Computed values

Ta2Re2Se5Te3 (P3m1, no. 156) was studied in LDA, where its net magnetic moment equals 0.00 μB per atom.

FeZr2Ga2 (P4/mbm) was studied in PBEsol, where its net magnetic moment equals 0.23 μB per atom.

Within DD-PBE0, C8H32B6CrO2 (P21/c, no. 14) (6 GPa) (remark: not the ground state; doubtful: the run may have ended in a false, metastable or unconverged electronic or spin state) is found to have a net magnetic moment of 0.04 μB per atom.

PdNi3 (Imm2, no. 44) (FM ordering) was studied in r2SCAN, where its net magnetic moment equals 0.66 μB per atom. Experimentally, Ni0.75Pd0.25 (alloy, Fm-3m) has a saturation moment per atom of 0.59 μB.

Within MGGAC, H2VO3 (C2/c, no. 15) ((001)-layered antiferromagnetic order) is found to have a net magnetic moment of 0.00 μB per atom.

CeIrSn3 (I4mm) was studied in MS1, where its net magnetic moment equals 0.21 μB per atom.

Within HSE06, Na4Co7O16 (P21) is found to have a net magnetic moment of 0.41 μB per atom.

Within r2SCAN, UHg2 (P6/mmm, no. 191) is found to have a net magnetic moment of 1.13 μB per atom.